Computed values

Crystal & Space group & System & Theory & Volume [Å³/atom] & experimental value \\
\hline
NiO$_{2}$ (nickel dioxide) & P6$_{3}$mc, No. 186 & - & r2SCAN+D3(BJ) & 9.8 & - \\
MgIn$_{2}$Se$_{4}$ (magnesium indium selenide) & P$\bar{4}$2m, No. 111 & - & DFT-PBEsol & 27.8 & - \\
Mg2TiHg & P4/mmm & - & DFT-PBEsol & 18.8 & - \\
Pb$_{3}$S$_{2}$Sn$_{3}$Te$_{4}$ & Pm, No. 6 & -1% uniaxial strain along [100] & PET-OMat-S (machine-learned potential) & 31.8 & - \\
NiAs-type niobium monosulfide & P6$_{3}$/mmc, No. 194 & - & r2SCAN+SOC & 15.6 & volume 15.42 Å³/atom (diffraction) \\
TaPt3Se8 & C2/m & at 6 GPa & r2SCAN+rVV10 & 19.7 & - \\
Cs$_{2}$F$_{6}$NaRh & Fm$\bar{3}$m, No. 225 & - & DFT-HSE06 & 17.0 & - \\
Sc2CoAs & Amm2 & - & DFT-HSE06 & 17.2 & - \\